Q: What does r²SCAN give for InGaTe3 (space group Cm)?
A: The volume is 34.7 A^3/atom.

Q: What does r²SCAN give for La2BiO2 (space group Cmce)?
A: The volume is 23.9 A^3/atom.

Q: What does HSE06 give for Al17P18H3 (space group Cm)?
A: The computed minimum direct band gap is 2.27 eV.

Q: What does r2SCAN+rVV10 give for GaV4Te4Se4 (space group F-43m)?
A: The particle elongation (Gibbs–Wulff construction) is 1, the flatness of the minimum-surface-energy crystal shape is 1, the weighted surface energy of the Wulff shape is 0.41 J m-2 and the nanoparticle formation energy (size 5 nm) is -0.647 eV atom⁻¹.

Q: What does r2SCAN+rVV10 give for the (110) surface of Tc3As7 (space group Im-3m)?
A: The surface energy γ is 1.19 J m-2.

Task: estimate the HSE06 result for In2O3 (indium oxide) (space group C2/m).
Answer: volume 13.2 A^3/atom
Experiment gives In2O3 (R-3c) a volume of 12.61 Å³/atom (diffraction).

Task: estimate the r²SCAN result for vimsite (calcium metaborate dihydrate).
Answer: computed VBM–CBM gap 6.37 eV

Task: estimate the r2SCAN+rVV10 result for Be3TeSe2 (space group Cmc2_1).
Answer: net magnetic moment μ 0.00 μ_B/atom

Q: What does r2SCAN+rVV10 give for Tl6W2TeO18 (space group P42/mnm)?
A: The net magnetic moment μ is 0.00 μ_B/atom.

Task: estimate the r2SCAN+rVV10 result for ε-indium monoselenide (10-13) (space group P-6m2).
Answer: surface energy γ 0.63 J m-2

Task: estimate the G0W0 with spin-orbit coupling result for NbCl4 (niobium tetrachloride) (space group C2/m).
Answer: computed VBM–CBM gap 2.55 eV

Task: estimate the r²SCAN result for Ga2S3 (gallium(III) sulfide) (space group I4cm).
Answer: net magnetic moment μ 0.00 μ_B/atom

Task: estimate the r²SCAN result for GdCu6AlSb6F42 (space group P-1) (remark: the magnetic order is undecided).
Answer: maximum local magnetic moment 6.81 μ_B, magnetic polarization J 0.00 T and abs((N_↑ − N_↓)/(N_↑ + N_↓)) at EF 0.00 %

Q: What does r2SCAN+rVV10 give for SbAsTe3 (space group C2/m)?
A: The net magnetic moment μ is 0.00 μ_B/atom.

Task: estimate the PBEsol result for Pd4Al3Sn (space group P2_1).
Answer: enthalpy of formation -0.80 eV atom⁻¹

Task: estimate the HSE06 result for Ta2O5 (tantalum pentoxide) (space group C2).
Answer: computed minimum direct band gap 4.31 eV
Experimentally, Ta2O5 (Amm2) has a band gap of 4.0 eV (powder, diffuse reflectance).

Task: estimate the an optimally tuned hybrid (PBE-based, with a spin-orbit correction) result for Sr6HfO8 (space group Fm-3m).
Answer: offset of the lowest direct gap above the band gap, calculated with the optimally tuned hybrid 0.00 eV

Q: What does r2SCAN+rVV10 give for KBiTe2 (10-11) (space group R-3m)?
A: The surface energy γ is 0.41 J m-2.

Task: estimate the r2SCAN+rVV10 result for RbF (rubidium fluoride) (space group Pm-3m).
Answer: ρ 4.64 g/cm³, E_compound − E_competing phases 30 meV atom⁻¹ and E_coh 3.74 eV atom⁻¹
Measurements on RbF (Fm-3m) find a cohesive energy of 169.8 kcal/mol. Measurements on RbF (rock-salt, Fm-3m) find a density of 3.74 g/cm³.

Task: estimate the r2SCAN+rVV10 result for ordered NbSe0.25S1.75 (space group P-3m1).
Answer: ρ 4.69 g/cm³, E_compound − E_competing phases 6 meV atom⁻¹, E_coh 5.48 eV atom⁻¹ and density of states at the Fermi level 0.13 per eV per atom

Q: What does r²SCAN give for the (01-12) surface plane of willemite (zinc silicate)?
A: The surface energy γ is 1.34 J m-2.

Q: What does r2SCAN+rVV10 give for CaMgSnS4 (space group P4_122)?
A: The volume is 23.2 A^3/atom.

Q: What does HSEsol give for InZr2N2 (space group P4/nmm)?
A: The volume is 15.4 A^3/atom.

Q: What does HSEsol give for Mg15AlTe8Se8 (space group R3m)?
A: The net magnetic moment μ is 0.00 μ_B/atom.